DFT results

trigonal Sr3MgTa2O9 (strontium magnesium tantalate) (space group No. 164); r2SCAN; ε_inf: 4.02; min ω_opt(Γ): -13 cm-1; ω_max(Γ) with LO–TO splitting: 879 cm-1
rhombohedral Al2Zn3Te6 (space group No. 146); HSEsol; ε_inf: 7.21; min ω_opt(Γ): 44 cm-1; ω_max(Γ) with LO–TO splitting: 330 cm-1
monoclinic In2Si2O7 (indium disilicate) (space group No. 12); r2SCAN; ε_inf: 3.22; wavenumber of the softest optical phonon: 110 cm-1; ω_max(Γ) with LO–TO splitting: 1213 cm-1
orthorhombic GaFeMnO4 (space group No. 74); HSE06, on the structure from r2SCAN+U; ε_inf: 4.51
rhombohedral NbTi12Li7O30 (space group No. 146); r2SCANh; ε_inf: 5.05
tetragonal La2PbTe4 (space group No. 122); HSE06; ε_inf: 11.98; min ω_opt(Γ): 10 cm-1; ω_max(Γ) with LO–TO splitting: 158 cm-1
orthorhombic Mg2GeSiN4 (space group No. 31); r2SCANh; ε_inf: 4.25; min ω_opt(Γ): 171 cm-1; ω_max(Γ) with LO–TO splitting: 975 cm-1
cubic Hg3MgTe4 (space group No. 215); r2SCAN; ε_inf: 10.70
orthorhombic AlLu3O6 (space group No. 36); r2SCAN; ε_inf: 3.78
orthorhombic YAlO3 (yttrium orthoaluminate) (space group No. 62); r2SCAN0; ε_inf: 3.56; min ω_opt(Γ): 134 cm-1; ω_max(Γ) with LO–TO splitting: 794 cm-1; vs measured: electronic permittivity 3.625 (orthorhombic distorted perovskite (Pbnm), single crystal, along b, 300 K, spectroscopic ellipsometry)
CuAu-ordered GaInP2; B3LYP; ε_inf: 9.58; min ω_opt(Γ): 91 cm-1; ω_max(Γ) with LO–TO splitting: 361 cm-1
CuCd2GaTe4 (space group I-4); HSEsol; ε_inf: 8.39; min ω_opt(Γ): 44 cm-1; ω_max(Γ) with LO–TO splitting: 224 cm-1
CuMgVO4 (space group Cmcm); r2SCAN+U; ε_inf: 4.62; min ω_opt(Γ): 57 cm-1; ω_max(Γ) with LO–TO splitting: 930 cm-1
Y3InO6 (space group Ia-3); r2SCAN0; ε_inf: 3.50; min ω_opt(Γ): 109 cm-1; ω_max(Γ) with LO–TO splitting: 636 cm-1
triclinic WBi14O24 (space group No. 1); r2SCANh; ε_inf: 4.81; min ω_opt(Γ): 24 cm-1; ω_max(Γ) with LO–TO splitting: 953 cm-1
Ti3SnO8 (space group Cmmm); r2SCAN; ε_inf: 6.09; min ω_opt(Γ): -57 cm-1; ω_max(Γ) with LO–TO splitting: 800 cm-1